First-principles data

According to r2SCANh, Mg₉Si₅ (space group #176) has a computed minimum direct band gap of 0.64 eV, a crystallographic density Dx of 2.20 g cm⁻³ and a formation energy with respect to competing phases of 72 meV atom⁻¹.
According to r²SCAN, Bi₃O₆Sc(11-20) (space group #148) has an ionization potential of 4.72 eV.
At the HSE06 level, Sr2SnO4 (space group P42/ncm) shows a computed bandgap of 4.66 eV. In the lab, Sr2SnO4 (Cmce) shows an optical gap of 4.6 eV (roughly, at an unstated temperature, by optical absorption).
At the r2SCAN+rVV10 level, Cd₂HgSeTe₂(001) (space group #119) shows a surface formation energy of 0.22 J m-2.
According to HSE06, 4H-Ge has a computed minimum direct band gap of 0.55 eV.
According to RPBE, CoZr₃(001) (space group #63) (slab: large) has an E_ads(S) from RPBE of -3.061 eV.
According to HSE06, LaSc₃Se₆ (space group #11) has a magnetic moment per atom of 0.00 μB per atom.
According to r²SCAN, α-AlCaF₅(11-2) has an E_ads of CO (this calculation's functional) of -0.313 eV and an internal bond length r of CO(ads) of 1.122 Å.
At the the study of a defect (r2SCAN, against HSE06's band edges) level, the magnesium interstitial in O₄SiZr (space group #141) shows a defect formation energy for a midgap Fermi level, minimized over the allowed atomic chemical potentials of 0.96 eV and an energy to form the interstitial from its elemental reservoir at a mid-gap Fermi level of -0.52 eV.
At the HSE06 level, AlAsCdSe (space group #160) shows a computed minimum direct band gap of 2.01 eV and a computed electronic band gap Eg with SOC included of 1.89 eV.
At the r²SCAN level, Au₃Ga₂Rb (space group #62) shows a bulk modulus B of 67 GPa.
At the PBEsol level, Co2PtTe6 (space group P-31m) shows a magnetic moment per atom of 0.00 μB per atom.